crystal & space group & case & method & remark & result & expt. \\
\hline
body-centered cubic molybdenum & - & - & PET-OMAD-S (machine-learned potential) & - & average volume per atom 15.3 Å³/atom & volume 15.58 Å³/atom (diffraction) \\
KTlPb2I6 & C2/m, no. 12 & 2 + 2 superlattice & r²SCAN & - & average volume per atom 42.6 Å³/atom & - \\
MoGeSi & I4mm, no. 107 & - & LDA & - & ρ 7.851 g/cm^3; nearest-neighbor distance averaged over all atoms 2.604 angstrom; lattice parameter a 3.231 angstrom; lattice constant c 7.970 angstrom; Mo–neighbour distance averaged over the 10 closest atoms 2.640 angstrom & - \\
CoNiCu & P3m1 & - & LDA & - & total magnetic moment per atom 0.68 μB per atom & - \\
InGaTe2 & - & two-dimensional (2D) nanosheet, two layers, turned 180°, Te over Te & PBE+D3(BJ) & doubtful & conduction band minimum below the vacuum level 4.12 eV & - \\
TaWCN & P3m1, no. 156 & - & GGA-PBE & - & formation energy -0.39 eV/atom & - \\
anatase hafnia & I41/amd, no. 141 & - & GW (G0W0 from PBE) & - & calculated bandgap 6.28 eV & HfO2 (phase not stated): band gap 5.8 eV (approximate value) \\
W2TiRuIr4 & Pmm2 & 1 + 1 superlattice & rSCAN & - & density of states within about 0.4 eV of the Fermi energy 0.637 states/eV per atom & - \\
ferroelectric LiNbO3 & R3c & - & AM05 & - & average volume per atom 10.8 Å³/atom & volume 10.62 Å³/atom (293 K, diffraction) \\
AlGa2P3 & P3m1, no. 156 & - & PW91 & - & average volume per atom 21.1 Å³/atom & - \\
Cd2MgZnS2Se2 & P3m1, no. 156 & 2 + 2 superlattice & GGA-PBEsol & - & hole effective mass m_h* harmonically averaged over directions 0.379 m_0 & - \\
CoNiTe4 & P-3m1 & 2 + 2 superlattice & AM05 & - & average volume per atom 22.3 Å³/atom & - \\
SnHfO4 & Cmmm & - & GGA-PBE & - & CBM effective mass 0.32 m_0 & - \\
Ga3As2Sb & I-4m2, no. 119 & - & WC & doubtful: it includes the strain energy of another functional's geometry & formation energy -0.21 eV/atom & - \\
Ge3Sn & P3m1, no. 156 & - & rVV10 & - & density of states within about 0.4 eV of the Fermi energy 0.135 states/eV per atom & - \\
GaTe (gallium(II) telluride) & - & two-dimensional (2D) nanosheet, two layers, turned 180°, Te over a hollow & HSEsol & - & calculated smallest direct gap 1.793 eV & - \\
LiNbNCl & P-6m2 & - & AM05 & - & average volume per atom 13.7 Å³/atom & - \\
SnS2 (tin(IV) sulfide) & - & two-dimensional (2D) nanosheet, two layers, parallel, S over S & HSE06 & - & conduction band minimum below the vacuum level 5.00 eV & - \\
AgCu2Sn & P3m1 & - & GGA-PBEsol & - & ρ 8.984 g/cm^3; nearest-neighbor distance averaged over all atoms 2.586 angstrom; lattice parameter a 3.000 angstrom; lattice constant c 8.388 angstrom; Sn–neighbour distance averaged over the 12 closest atoms 2.944 angstrom & - \\
ThZn2 & P6/mmm, no. 191 & - & LDA & - & density of states within about 0.4 eV of the Fermi energy 0.947 states/eV per atom & - \\
HfZrSnSiO8 & I-4m2, no. 119 & 1 + 1 superlattice & r²SCAN & - & average volume per atom 12.0 Å³/atom & - \\
NiAgCu2 & I4/mmm, no. 139 & - & GGA-PBEsol & - & density of states within about 0.4 eV of the Fermi energy 0.551 states/eV per atom & - \\
HfTiSi2 & Cmmm, no. 65 & - & r2SCAN+rVV10 & - & formation energy -0.48 eV/atom & - \\
NaLiTaNbO6 & R3, no. 146 & 1 + 1 superlattice & SevenNet-0 (machine-learned potential) & - & formation energy -2.58 eV/atom & - \\